DFT results

When BaPbGe2O6 [P4/mmm, No. 123] is calculated with SCAN, the volume is 11.7 Å³ per atom.

We ran SCAN on HgZnSeTe [R3m] (-3% uniaxial strain along [0001], other dimensions held) and found that its calculated bandgap energy is 0.00 eV.

We ran DFT (PBEsol) on AuAg3Sn4 [C2/m] and found that its volume is 22.8 Å³ per atom.

We ran AM05 on Hf2Ag [I4/mmm, No. 139] (+3% biaxial strain in the (001) plane) and found that its volume is 20.3 Å³ per atom.

We ran r2SCAN meta-GGA on MnPtSb [F-43m] and found that its θ_D from the mean sound velocity is 229.1 K.

We ran PBEsol0 on orthorhombic perovskite BaPbO3 (started as Imma) and found that its calculated bandgap energy is 1.29 eV.

We ran DFT (PBEsol) on ordered In0.5Ga0.5AlO3 [Cm, No. 8] (+3% biaxial strain in the (010) plane) (remark: doubtful) and found that its direction-averaged hole mass m_h (harmonic mean) is 2.829 m_0.

When ZnPtF6 [R-3, No. 148] (-1% uniaxial strain along [11-20]) is calculated with DFT (PBEsol), the length of lattice vector c is 13.78 Å, the D_calc is 6.342 g/cc, the mean NN distance is 1.951 Å, the shortest Zn nearest-neighbour distance is 2.020 Å and the distance from zinc to the furthest atom in its first coordination sphere is 2.023 Å. Measurements on unstrained ZnPtF6 (LiSbF6 type, R-3) find a density of 6.31 g/cm³ (powder). Measurements on unstrained ZnPtF6 (R-3) find a = 4.98, c = 13.82 Å (diffraction).

We ran DFT-LDA on Cu and found that its single-crystal elastic constant C44 is 115.0 GPa, its ν_H is 0.341, its longitudinal acoustic velocity (polycrystalline average) is 5.536 km s⁻¹, its polycrystalline shear wave velocity is 2.719 km s⁻¹ and its θ_D from the mean sound velocity is 409.8 K. In experiments on it, the C44 is 75.4 GPa (fcc), the Poisson's ratio is 0.343 (rolled), the longitudinal speed of sound is 5010 m/s (298 K, rolled), the transverse speed of sound is 2.33 km/s (annealed) and the Debye temperature is 315 K (fcc).

We ran rev-vdW-DF2 on LiNbO2 [P3m1, No. 156] and found that its electronic DOS in a window of about ±0.4 eV centered on the Fermi energy is 0.266 states/eV per atom.

When BaAuAs [P63/mmc] is calculated with DFT (PBEsol), the volume is 26.8 Å³ per atom.

We ran r2SCAN meta-GGA on TiHfCN [R3m] and found that its electronic DOS in a window of about ±0.2 eV centered on the Fermi energy is 0.292 states/eV per atom and its mean Fermi velocity ⟨v_F⟩ is 6.741 10⁵ m/s.

We ran DFT (PBEsol) on Cr2Tl [I4/mmm, No. 139] and found that its lattice parameter a is 3.032 Å, its length of lattice vector c is 9.540 Å, its D_calc is 11.68 g/cc, its mean NN distance is 2.536 Å, its shortest Tl nearest-neighbour distance is 2.842 Å and its distance from thallium to the furthest atom in its first coordination sphere is 3.032 Å.

We ran r2SCAN meta-GGA on Sc2Pd3Al3 [P-4m2] (+0.75% biaxial strain in the (001) plane) and found that its electronic DOS in a window of about ±0.2 eV centered on the Fermi energy is 0.707 states/eV per atom, its strain energy per atom is 1.007 meV atom⁻¹ and its average in-plane stress (tensile positive) is 1.098 GPa.

We ran DFT (PBE) on AgCu3Ni2Sn2 [Amm2] (-1.5% biaxial strain in the (010) plane) and found that its electronic DOS in a window of about ±0.2 eV centered on the Fermi energy is 0.457 states/eV per atom, its strain energy per atom is 3.194 meV atom⁻¹ and its average in-plane stress (tensile positive) is -2.022 GPa.

We ran DFT (PBE) on Zn2ZrTiO6 [C2/m] (-1% biaxial strain in the (001) plane) and found that its lattice parameter a is 12.57 Å, its cell length b is 3.135 Å, its length of lattice vector c is 6.749 Å, its D_calc is 4.798 g/cc, its mean NN distance is 1.956 Å and its shortest O nearest-neighbour distance is 1.900 Å.

We ran GW (G₀W₀@PBE) on GaP and found that its calculated E_g (direct) is 2.788 eV. When it is measured, the smallest direct gap is 2.76 eV (300 K).

When Zn2FeSi [Fm-3m, No. 225] is calculated with r2SCAN meta-GGA (remark: not the ground state), the enthalpy of formation is 0.43 eV per atom.

We ran r2SCAN meta-GGA on MoO2Br2 [Cc, No. 9] (+3% shear strain between [001] and [010]) and found that its calculated E_g (direct) is 1.305 eV.

We ran DFT (PBEsol) on LaCo2P2 [I4/mmm, No. 139] (on the lattice of LaCo2B2) and found that its electronic DOS in a window of about ±0.2 eV centered on the Fermi energy is 0.777 states/eV per atom.

We ran DFT (PBE) on rock-salt HfB [Fm-3m] and found that its D_calc is 11.07 g/cc, its mean NN distance is 2.422 Å, its lattice parameter a is 4.843 Å and its mean bond length between the B site and its 6 nearest neighbours is 2.422 Å. Experimentally, it has a density of 12.8 g/cm³ (cubic B1, theoretical, from lattice) and a = 4.62 Å (NaCl type).

When Sr2TiPbO6 [I4/m, No. 87] is calculated with DFT (PBEsol), the enthalpy of formation is -2.52 eV per atom.

We ran DFT (PBE) on a freestanding sheet of ZrPtS3Se (remark: doubtful) and found that its ionisation energy is 6.17 eV.

When a freestanding sheet of ordered ReS0.5Se1.5 is calculated with rSCAN, the electronic DOS in a window of about ±0.2 eV centered on the Fermi energy is 0.228 states/eV per atom.